## Ti2TaCo3 in P4/mmm, (101) surface, 8.2 Å film
r2SCAN results
avg. NN distance rNN: 2.425 Å
film thickness measured between the outermost atomic centers: 7.300 Å
shortest interatomic distance d_min: 2.365 Å

## Al2SnI2Br4 in P1
SOGGA11 results
remark: doubtful: it includes the strain energy of another functional's geometry
mixing enthalpy with respect to R3 Al2SnI6 and R3 Al2SnBr6: 3.027 meV atom⁻¹

## In5SnSe6 in Cm, middle pair
PBEsol results
remark: doubtful
E(pair) − E(isolated defects): -0.108 eV

## MgSc2In in Cmcm, Pb incorporated on the In sublattice, 1 in every 12 substituted
mBEEF results
remark: doubtful: it includes the strain energy of another functional's geometry
ΔE_sub: -0.01 eV

## CdPbO3 in R-3
MACE-MPA-0 (machine-learned potential) results
bulk modulus B: 115 GPa

## Hf6AgSb2 in P-62m
HSE06 results
theoretical VBM–CBM gap: 0.00 eV

## AgNO3 in P2_12_12, Na incorporated on the Ag sublattice, 1 in every 8 substituted
AM05 results
remark: doubtful: it includes the strain energy of another functional's geometry
ΔE_sub: -3.51 eV

## VRh2Ga in I4/mmm, (100) slab, film 3.9 angstroms in thickness
PBEsol results
WF: 4.72 eV

## Mg3InO in Pm-3m
PBEsol results
bulk modulus B: 70 GPa

## Fe3PtNi2 in P4/mmm, (110) slab, film 7.3 angstroms in thickness
LDA results
remark: doubtful
spin polarization P close to the Fermi level: -65.00 %

## In2Te in C2/m, (110) slab, film 12.4 angstroms in thickness
PBEsol results
avg. NN distance rNN: 2.960 Å
film thickness measured between the outermost atomic centers: 11.25 Å
shortest interatomic distance d_min: 2.930 Å

## Sc5Si3 in P6_3/mcm
MS-B86bl results
average DOS within approximately ±0.4 eV of the Fermi level: 0.609 states/eV per atom

## InGa2Al4N7 in R3m
DD-PBE0 results
theoretical widest gap in the density of states around EF: 2.857 eV
theoretical ε(lowest unoccupied) − ε(highest occupied): 2.857 eV

## Nb2Sn3S7Se3 in Cm, two-dimensional crystal, 1L
LDA results
electron affinity (EA): 5.71 eV

## chalcopyrite CuAlS2, Pt incorporated on the Cu sublattice, 1 in every 8 substituted
CAM-B3LYP results
theoretical widest gap in the density of states around EF: 2.180 eV
theoretical ε(lowest unoccupied) − ε(highest occupied): 0.000 eV
net spin magnetization integrated over the cell: 1 μ_B
largest on-site spin moment: 0.554 μ_B
experiment: undoped CuAlS2 (I-42d): band gap = 3.5 eV (optical absorption and thermoreflectance)

## BaAuGa2, thin (11-20)-oriented layer, ~9 Å thick, indexed on the ordered crystal's axes, outermost Ga replaced by Cd
LDA results
average DOS within approximately ±0.2 eV of the Fermi level: 0.618 states/eV per atom

## Au2GaTe3 in Cc, I incorporated on the Te sublattice (site 3 of 3), 1 in every 18 substituted
optB88-vdW results
average DOS within approximately ±0.4 eV of the Fermi level: 0.373 states/eV per atom

## MoPt5Cu4 in P4/mmm, (101) slab, film 8.2 angstroms in thickness
optPBE-vdW results
WF: 5.14 eV

## Fe2ZnAl in I-4m2, (100) slab, film 3.6 angstroms in thickness
HSE06 results
total magnetic moment per atom: 1.37 Bohr magnetons per atom

## Ta2MoPd in P4/mmm, W incorporated on the Ta sublattice, 1 in every 16 substituted
r2SCAN results
average DOS within approximately ±0.4 eV of the Fermi level: 0.759 states/eV per atom

## AgCuCdSiTe4 in I-4, Au incorporated on the Cd sublattice, 1 in every 5 substituted
HSE06 results
remark: doubtful: the k-mesh, or the interpolation on it, may be too coarse
theoretical widest gap in the density of states around EF: 1.017 eV

## Ti5CuSb2 in I4/mcm, Hf incorporated on the Ti sublattice (6-fold site), x_Hf = 10%
r2SCAN+SOC results
average DOS within approximately ±0.4 eV of the Fermi level: 1.058 states/eV per atom

## Pb2SSe in I4_1/amd, (110) slab, film 6.4 angstroms in thickness
HSE06 results
theoretical VBM–CBM gap: 0.00 eV
experiment: bulk PbS0.5Se0.5 (alloy, Fm-3m): band gap = 0.33 eV (300 K)

## Hf4Pt3Au in Pm, Ni incorporated on the Au sublattice, 1 in every 4 substituted
AM05 results
average DOS within approximately ±0.4 eV of the Fermi level: 0.675 states/eV per atom